Calculated properties

Q: What does HSE06@PBE give for MgZn5S3Te3 (P3m1, No. 156) (uniaxial strain ε = -0.75% along [11-20])?
A: The calculated direct band gap is 1.251 eV.

Q: What does TASK give for Zr5SSe9 (P3m1, No. 156) (under biaxial strain of -2% in the (0001) plane)?
A: The calculated direct band gap is 1.483 eV.

Task: estimate the GAM result for Hg3Zn2S5 (mercury zinc sulfide) (R3m, No. 160).
Answer: calculated direct band gap 0.354 eV

Q: What does r2SCAN+D3(BJ) give for Cs4Rb4ZnHgBi4 (C2/m) (at 1.5 GPa)?
A: The calculated direct band gap is 0.904 eV.

Task: estimate the HSE06 result for In6AlPSb6 (Imm2, No. 44).
Answer: calculated direct band gap 0.299 eV

Task: estimate the r2SCANh result for C44H34N2S6 (P-1).
Answer: calculated direct band gap 0.366 eV

In experiments on unstrained NaLiZnS2 (alloy, P-3m1), the band gap is 3.41 eV (UV-Vis transmission).
Task: estimate the WC result for NaLiZnS2 (sodium lithium zinc sulfide) (P3m1, No. 156) (+1.5% biaxial strain in (0001), no Poisson relaxation).
Answer: calculated direct band gap 1.614 eV

Task: estimate the ωB97X result for Pb2Hg2SSe3 (P3m1, No. 156).
Answer: calculated direct band gap 5.016 eV